crystal	space group	case	method	remark	result	experiment
β-dimagnesium silicide	-	-	LDA	-	V/N 20.4 Å3/atom	volume 21.22 Å³/atom (diffraction)
cubic tetraiodosilane (SiI4)	I-43m, cubic	-	r2SCAN+D4	-	V/N 50.3 Å3/atom	SiI4 (Pa-3): volume 42.98 Å³/atom (diffraction)
orthorhombic NaH6PO6	P2_12_12_1, orthorhombic	at 2.5 GPa	r2SCAN+D3(BJ)-ATM	-	ε∞ (isotropic average) 2.253; orientationally averaged refractive index in the long-wavelength limit 1.501	NaH6PO6 (P212121) at ambient pressure: refractive index 1.4629 (single value)
monoclinic lanthanum aluminum chloride LaAlCl6	C2, monoclinic	-	HSE06+D3	doubtful: two programs disagree under rev-vdW-DF2	lattice constant c 6.404 Å	-